DFT results

Ru$_{3}$Sr$_{2}$BaO$_{9}$ in P4/mmm, #123 by PBEsol → atomic volume 12.2 A^3/atom
Ga4N3Bi in P-4m2 by SevenNet-l3i5 (machine-learned potential) → ΔH$_{f}$ -0.13 eV atom⁻¹
TiGeSi in Fdd2, #43 by PBEsol → atomic volume 14.7 A^3/atom
CdF$_{2}$, atomically thin sheet, +3.2% uniaxial strain along the shortest lattice vector, other dimensions fixed by PBE → ionization potential 8.66 eV
InAl$_{3}$P$_{4}$ in P$\bar{4}$3m, #215, +1% biaxial strain parallel to (001), zero out-of-plane strain by PBEsol → computed bandgap energy 1.61 eV
Si$_{5}$GeN$_{8}$ in Pm, #6, +0.75% biaxial strain parallel to (001) by GFN1-xTB (tight binding) → directional harmonic mean hole mass ⟨1/m$_{h}$*⟩⁻¹ 1.839 m₀, E(ε) − E(0) 1.289 meV per atom, half-trace of the in-plane stress tensor (compression negative) 2.368 GPa
Al$_{4}$Au$_{4}$ZrBa in P4mm, #99 by MACE-MPA-0 (machine-learned potential) → bulk modulus B 79 GPa
ZrHfO$_{4}$ in P$\bar{4}$m2, #115 by B3LYP → computed E$_{g}$ (direct) 6.278 eV
Sc$_{2}$O$_{3}$ in R$\bar{3}$c, #167, -3% [1$\bar{1}$00] uniaxial strain by rev-vdW-DF2 → atomic volume 11.6 A^3/atom; vs lab value: unstrained Sc2O3 (Ia-3): volume 11.96 Å³/atom (diffraction)
AsBr₆Cs₂Cu in P4/mmm by PET-OMAD-S (machine-learned potential) (remark: without LO-TO splitting) → highest-frequency Γ mode without LO–TO splitting 153 cm-1
BaAlSiH in P3m1, -0.8% biaxial strain in the (0001) plane by PBEsol → atomic volume 20.1 A^3/atom
TiAs in Fm$\bar{3}$m, #225 by PBEsol → bulk modulus B 129 GPa
PbHf$_{2}$Sr$_{3}$O$_{9}$ in P$\bar{3}$m1, #164 by r2SCAN (remark: doubtful) → directional harmonic mean hole mass ⟨1/m$_{h}$*⟩⁻¹ 1.228 m₀
MoWS4, sheet, +4.5% uniaxial strain in its plane, at right angles to a shortest lattice vector by Stillinger-Weber (force field) → E(ε) − E(0) 18.45 meV per atom, 2D uniaxial stress σ (positive in tension) 4.546 N/m
ReMoTe$_{4}$ in P$\bar{6}$m2, #187 by LDA → largest on-site spin moment 0.001 μB
Ti$_{2}$CGe MAX phase in P6$_{3}$/mmc, #194, -2.25% [0001] uniaxial strain by LAK (remark: doubtful: it includes the strain energy of another functional's geometry) → E(ε) − E(0) 11.40 meV per atom
AlB$_{7}$N$_{8}$ in Cm, #8 by GLLB-SC → computed bandgap energy 3.89 eV
2H-GaP, +2% biaxial strain parallel to (0001) by PBE → E(ε) − E(0) 8.890 meV per atom, half-trace of the in-plane stress tensor (compression negative) 3.430 GPa
SrBaSi$_{4}$ in I$\bar{4}$m2, #119 by PET-OMAD-S (machine-learned potential) → atomic volume 23.4 A^3/atom
Al$_{5}$NP$_{4}$ in Imm2, #44, -1.6% [010] uniaxial strain by GFN1-xTB (tight binding) → E(ε) − E(0) 1.699 meV per atom, longitudinal stress in uniaxial tension (+) or compression (−) -1.745 GPa
SbPbO$_{2}$ in P6$_{3}$/mmc, #194 by PBE → electronic density of states near the Fermi level (within about 0.2 eV) 0.320 states/eV per atom
γ-AlTi in P4/mmm, #123, +1.2% biaxial strain parallel to (100) by PBEsol → lowest optical-branch frequency at the BZ center (negative for an imaginary mode) 260.9 cm-1
BiNbS2Se2, sheet, +1.5% biaxial strain in its plane by GLLB-SC → computed E$_{g}$ (direct) 0.857 eV
Sn$_{3}$In$_{2}$Au$_{3}$Pd$_{2}$ in P2/m, #10 by PBEsol → ΔH$_{f}$ -0.18 eV atom⁻¹
AlGaYN$_{3}$ in Cm, #8, +1.5% [001] uniaxial strain by PBE → atomic volume 13.2 A^3/atom
BiYSbO$_{4}$Br in I4/mmm, #139, +1.5% biaxial strain parallel to (001) by HSE06@PBE → computed bandgap energy 1.66 eV
C11b Ni$_{2}$Ta by PET-MAD-S 1.6 (machine-learned potential) → lowest optical-branch frequency at the BZ center (negative for an imaginary mode) 176.7 cm-1
PbO in Fm-3m by PBE+U → atomic volume 18.5 A^3/atom; vs lab value: PbO (P4/nmm): volume 19.65 Å³/atom (30 K, diffraction)
W3MoSe8 in Pmm2, -3% uniaxial strain along [010] by PBE+D3(BJ) → a-axis lattice constant 3.288 Å, lattice constant b 12.39 Å, cell parameter along the c axis 5.695 Å, crystal density 9.157 g/cc, mean nearest-neighbour distance 2.530 Å, shortest W–X distance (X in the first shell) 2.526 Å
In$_{12}$CuAg$_{2}$Au in Pmm2, #25 by PET-OMat-S (machine-learned potential) (remark: without LO-TO splitting) → highest-frequency Γ mode without LO–TO splitting 154 cm-1
GeSiN$_{2}$ in P3m1, #156 by PET-OMat-S+D3(BJ) (machine-learned potential) → atomic volume 13.0 A^3/atom
Li2CuF4 in P21/c by CHGNet 0.3.0 (machine-learned potential) → atomic volume 10.2 A^3/atom